Formula & Space group & System & Functional & Remark & Result & measured \\
\hline
In3GaO6 & R32 & R32 order with 50% unlike pairs & PBE & - & E$_f$ -1.58 eV atom⁻¹ & - \\
titanium(IV) oxide (TiO$_2$) & Fd$\bar{3}$m & -2.4% (001) biaxial strain & PBEsol & doubtful & directionally averaged hole effective mass (harmonic mean) 1.253 m_0 & unstrained TiO2 (anatase, I41/amd): hole mass 0.8 m_e \\
Cd$_2$MgS$_4$Zn & P3m1 & uniaxial strain ε = -1.2% along [11$\bar{2}$0] & PBEsol & - & mean strain normal to the load axis 0.406 % & - \\
NbO$_6$RuSr$_2$ & P4/mmm & - & MACE-MPA-0 (machine-learned potential) & - & Voigt–Reuss–Hill shear modulus 64.61 GPa; modulus of elasticity (Hill average) 169.9 GPa; second-order elastic constant C$_{11}$ 270.2 GPa; second-order elastic constant C$_{12}$ 101.4 GPa; second-order elastic constant C$_{13}$ 102.3 GPa; second-order elastic constant C$_{33}$ 228.8 GPa & - \\
B$_4$MnV & Pmmm & - & PBEsol & - & volume per atom 7.5 Å3/atom & - \\
CuAu-ordered Ga2SbAs & P-4m2 & - & PBEsol & - & E$_f$ -0.19 eV atom⁻¹ & - \\
magnesium metaniobate (MgNb$_2$O$_6$) & P$\bar{4}$2$_1$m & uniaxial strain ε = +0.75% along [110] & PBE & - & elastic strain energy 0.582 meV/atom; σ$_{uniaxial}$ (tensile > 0) 2.412 GPa & - \\
CdZnCl4 & - & sheet, +3% biaxial strain in its plane & HSE06@PBE & - & ionization potential (IP) 9.03 eV & - \\
hexagonal cadmium(II) telluride & - & Cmc21 symmetry before relaxation & B3LYP & - & calculated band gap 1.66 eV & CdTe (P63mc): band gap 1.47 eV (film, UV-Vis absorption) \\
Cd$_3$SeTe$_2$ & P3m1 & uniaxial strain ε = +2% along [0001] & PBEsol & - & elastic strain energy 2.164 meV/atom; σ$_{uniaxial}$ (tensile > 0) 1.112 GPa & - \\
NiSn$_2$Zn & P$\bar{3}$m1 & - & r²SCAN & - & θ$_D$ from the mean sound velocity 279.6 K & - \\
titanium(IV) selenide (TiSe$_2$) & P$\bar{3}$m1 & at the lattice parameters of HfSe$_2$ & optB88-vdW & - & Fermi velocity averaged over the Fermi surface 2.246 10⁵ m/s; Voigt–Reuss–Hill shear modulus 14.73 GPa; modulus of elasticity (Hill average) 33.48 GPa; second-order elastic constant C$_{11}$ 73.00 GPa; second-order elastic constant C$_{12}$ 9.39 GPa; second-order elastic constant C$_{13}$ 2.43 GPa & unstrained TiSe2 (P-3m1): C12 42 GPa; unstrained TiSe2 (trigonal, P-3m1): C11 120 GPa (single crystal, inelastic neutron scattering) \\